PET-OMAD-S (machine-learned potential) gives Ta2AlGe [Immm] (remark: without LO-TO splitting) a highest Γ-point phonon frequency of 337 cm^-1.

PBE+D3(BJ) gives tetragonal MgSnO₂ [P4mm] an atomic volume of 17 Å^3/atom.

SevenNet-l3i5 (machine-learned potential) gives tetragonal copper indium oxide [P4mm] (pressure: 3 GPa) (remark: doubtful: it relaxed to a cell whose proportions differ from the given one's by over 8%) an atomic volume of 13 Å^3/atom. Experiment gives CuInO2 (R-3m) at ambient pressure a volume of 13.60 Å³/atom (diffraction).

SevenNet-l3i5 (machine-learned potential) predicts that Mg3Cu2O5 [I4/mmm] has an elastic modulus C44 of 84.23 GPa, a Poisson's ratio (Hill) of 0.315, a polycrystalline longitudinal elastic wave velocity vl of 7.231 km/s, a transverse wave speed cT in a polycrystalline solid of 3.755 km/s and a θD^el of 589.4 K.

DFT (PBEsol) predicts that tetragonal SrHfBi₂Sb₄ [P4/mmm] (pressure: 1 GPa) has an atomic volume of 27 Å^3/atom.

DFT (PBE) gives EuMnO2 [R-3m] (-1% biaxial strain in the (0001) plane) (remark: not the ground state) an atomic volume of 13 Å^3/atom.

DFT-LDA gives a sheet of Hf2Ti2S4TeSe3 (+0.75% uniaxial strain along a shortest lattice vector) (remark: doubtful: the gap is so narrow that the bands may be crossed or inverted) a calculated smallest valence-to-conduction band gap at the same k-point of 0.033 eV.

DFT (PBE) predicts that monoclinic HgZnGaSb₂ [P2/m] has an average DOS within approximately ±0.2 eV of the Fermi level of 0.422 states/eV per atom.